First-principles data

1. Cu1 Mg1 Ti1 Zn1 (F-43m), (110) biaxial strain, ε = +1%: HSE06 density of states within about 0.2 eV of the Fermi level 0.420 states/eV per atom, mean Fermi velocity 5.474 10⁵ m/s, energy relative to the unstrained cell 1.855 meV/atom, mean in-plane stress, positive in tension 1.939 GPa
2. Sr4Zn (Pm-3m): PBEsol (remark: doubtful) density of states within about 0.2 eV of the Fermi level 1.564 states/eV per atom
3. Cu4 Ti3 (I4/mmm), +1% axial strain in the [001] direction: AM05 (remark: doubtful: the run may have ended in a false, metastable or unconverged electronic or spin state) density of states within about 0.2 eV of the Fermi level 0.612 states/eV per atom, largest spin moment on one atom 0.001 μB [experimental value: unstrained Cu4 Ti3 (I4/mmm): ordered moment 0.17 μB (single crystal, for Ti, 5 K, single-crystal neutron diffraction)]
4. B1 In1 Sb2 (P-4m2), +1% axial strain in the [100] direction: TM density of states within about 0.2 eV of the Fermi level 0.138 states/eV per atom, energy relative to the unstrained cell 0.284 meV/atom, uniaxial stress, positive in tension 0.411 GPa
5. Mo2RhS2Se4 (P3m1): r2SCAN-L density of states within about 0.2 eV of the Fermi level 0.288 states/eV per atom
6. In3 S1 (R-3m), lattice parameters set to In<sub>3</sub>Se values: PBEsol density of states within about 0.2 eV of the Fermi level 0.365 states/eV per atom, mean Fermi velocity 8.641 10⁵ m/s, Drude plasma energy (mean over directions) 5.599 eV, Drude plasma energy (along c) 5.875 eV, resistivity times mean free path, ρλ (mean over directions) 15.18 10⁻¹⁶ Ω m², resistivity times mean free path, ρλ (in the basal plane) 16.56 10⁻¹⁶ Ω m²
7. ZrTiTe4 (P2/m): HSEsol (remark: doubtful) density of states within about 0.2 eV of the Fermi level 0.234 states/eV per atom
8. As4 Ge1 Hg2 Si1 (I-42m): PBEsol density of states within about 0.2 eV of the Fermi level 0.224 states/eV per atom
9. Nb2 Sc1 Si2 (P4/mbm): r2SCAN+SOC density of states within about 0.2 eV of the Fermi level 0.422 states/eV per atom
10. C2 Cd1 P1 Ti4 (P-6m2): HSE06 density of states within about 0.2 eV of the Fermi level 0.427 states/eV per atom
11. Al3 Cu1 Pt4 (P4/mmm): HSE06 density of states within about 0.2 eV of the Fermi level 0.201 states/eV per atom
12. Co3 Ga4 Ti1 (P4/mmm): r2SCAN density of states within about 0.2 eV of the Fermi level 0.442 states/eV per atom